Computed values

Task: estimate the HSE06+D3(BJ) result for TaPt2Se4STe (space group Cm) (remark: doubtful: it includes the strain energy of another functional's geometry).
Answer: formation energy -0.49 eV/atom

Task: estimate the LDA result for roquesite (CuInS2).
Answer: formation energy -0.63 eV/atom
In experiments on CuInS2 (I-42d), the formation enthalpy is -222 kJ/mol (give or take 0.034, from 902 to 1,110 K, by Knudsen-cell mass spectrometry).

Task: estimate the SevenNet-0 (machine-learned potential) result for ZrAuCuNi3 intermetallic (space group R3m).
Answer: formation energy -0.38 eV/atom

Task: estimate the WC result for Ti2Ag5 (space group I4/mmm) (remark: doubtful: it includes the strain energy of another functional's geometry).
Answer: formation energy -0.04 eV/atom

Q: What does r²SCAN+rVV10 give for Ti2ZrMoSe6S2 (space group C2)?
A: The formation energy is -1.21 eV/atom.

Task: estimate the r²SCAN result for Pd2Pt8Ag (space group C2/m).
Answer: formation energy -0.01 eV/atom

Task: estimate the r²SCAN result for Ta2MnCuPt12 intermetallic (space group I4/mmm).
Answer: formation energy -0.59 eV/atom

Task: estimate the SevenNet-0 (machine-learned potential) result for ordered Zr0.5Ti0.5VN2 (space group R-3m).
Answer: formation energy -1.33 eV/atom